{"compound": "NbNi3", "space_group": "Pmmn", "method": "r2SCAN", "formation energy from the elements [eV atom⁻¹]": -0.28, "experiment": "formation enthalpy -130 kJ/mol, or -0.33 eV per atom (give or take 0.049, by calorimetry)"}
{"compound": "ordered Rb0.5KNa0.5Mg3SnO6(001)", "space_group": "C2/m", "system": "against: ZnO", "method": "HSE06, as a correction to r²SCAN+rVV10", "HSE06 depth of the valence band maximum below the vacuum level [eV]": 1.73, "electron affinity χ calculated with HSE06 [eV]": -3.31}
{"compound": "KTlLa4O4Te3", "space_group": "P4/mmm", "method": "r2SCAN", "compression modulus [GPa]": 42}
{"compound": "CoAs", "space_group": "Pnma", "system": "(010) surface, slab: large", "method": "r2SCAN", "adsorption energy E_ads of H at the r2SCAN level [eV]": -0.18, "adsorption energy E_ads of S at the r2SCAN level [eV]": -0.96, "r2SCAN-calculated ΔΔE_ads(H − S) [eV]": 0.79}